DFT results

Calculations on GeC7 in P-43m, cubic (+1% biaxial strain in the (001) plane, other dimensions held) with GFN1-xTB (tight binding) yield an electron band mass of 0.59 mₑ.
With PET-OMAD-S (machine-learned potential), we obtain for Ag2CuIn in Pmn21, orthorhombic a lowest q = 0 optical phonon frequency ν_opt (minus sign if imaginary) of 56.08 cm-1.
Calculations on ordered Si0.625Ge0.375 in P-43m, cubic (-1% biaxial strain in the (110) plane) with GFN1-xTB (tight binding) yield a calculated bandgap energy of 0.15 eV.
With SevenNet-0 (machine-learned potential), we obtain for cubic BaZrO3 in Pm-3m (started as P4mm) a V/N of 15.4 Å³/atom. In experiments on BaZrO3 (Pm-3m), the volume is 14.73 Å³/atom (diffraction).
Calculations on InB3Sb4 in P-43m, cubic with RPBE+D3 yield a V/N of 22.4 Å³/atom.
Calculations on Sn5O6 in P21/c, monoclinic with rev-vdW-DF2 yield a calculated smallest direct gap of 1.841 eV.
Calculations on Ti3CN2 in P21/m, monoclinic (-3% biaxial strain in the (001) plane) with PBE yield a largest Ti–ligand distance in the first coordination shell of 2.126 angstrom and a relative change in the (001) interplanar spacing of 1.781 %.
With HSE06@PBE, we obtain for TaO2Br in P4/mmm a calculated smallest direct gap of 3.517 eV.